cadmium antimonide CdSb (No. 123) | DFT-r2SCAN (remark: doubtful) | lattice parameter c: 11.97 Å
Nb4N5 (I4/m), -4.5% biaxial strain in the (100) plane | DFT-PBE | lattice parameter c: 4.098 Å | mass density: 7.661 g/cm3 | average distance from each atom to its closest neighbor: 2.049 Å | minimum distance from N to its nearest neighbors: 2.031 Å | longest center-to-vertex distance in the N coordination polyhedron: 2.273 Å | lattice strain Δd/d0 of the (100) planes: 3.003 %; vs experimental value: unstrained Nb4N5 (I4/m): a = 6.853, c = 4.27 Å (powder)
platinum gold indium germanide PtAuIn2Ge2 (No. 166), ε_[11-20] = -0.8%, uniaxial | DFT-PBE | lattice parameter c: 24.02 Å | mass density: 9.640 g/cm3 | average distance from each atom to its closest neighbor: 2.722 Å | minimum distance from In to its nearest neighbors: 2.766 Å | longest center-to-vertex distance in the In coordination polyhedron: 3.560 Å | avg. transverse strain εT: 0.383 %